Calculations on Ba4RhRe2O12 (R3m) with HSE06 yield a calculated E_g of 0.73 eV.
With HSE06, we obtain for NiPt (P2/m) a calculated E_g of 0.00 eV. Measurements on Pt0.5Ni0.5 (alloy, disordered fcc, Fm-3m) find a band gap of 0 eV (a metal, no gap).
Calculations on Cs3Hg2Cl7 (I4/mmm) with HSE06 yield a calculated E_g of 1.55 eV.
With r2SCAN, we obtain for TiSb2 (Pnma) a calculated E_g of 0.00 eV.
Calculations on RbLaZnSe3 (Cmcm) with HSE06 yield a calculated E_g of 3.00 eV.
Calculations on Sr3SnRuO7 (I4mm) with HSE06 yield a calculated E_g of 0.00 eV.
With HSE06, we obtain for Bi2CdGeO6 (Pbcn) a calculated E_g of 3.16 eV.
Calculations on BiMnO3 (Pnma) with HSE06 yield a calculated E_g of 1.63 eV. In the lab, BiMnO3 (monoclinic distorted perovskite, C2/c) shows a band gap of 0.9 eV (powder, soft X-ray emission and absorption).
Calculations on MnCoP2 (Pmn21) with HSE06 yield a calculated E_g of 0.00 eV.
Calculations on Ni3GaTe2 (P63/mmc) with HSE06 yield a calculated E_g of 0.00 eV.
With HSE06, we obtain for Ca2Pd6Si (R-3m) a calculated E_g of 0.00 eV.
Calculations on C7H14N4O3 (P-1) with HSE06 yield a calculated E_g of 4.34 eV.
With HSE06, we obtain for CdGaAlTeS3 (P1) a calculated E_g of 3.03 eV.
With r2SCAN, we obtain for BaSnPoO6 (P312) a calculated E_g of 2.10 eV.
Calculations on Cs2Nd2PaS6 (C2/m) with HSE06 (remark: 4f levels left out) yield a calculated E_g of 1.83 eV.
With HSE06, we obtain for Ra3CaPb2O6 (P-3m1) a calculated E_g of 3.09 eV.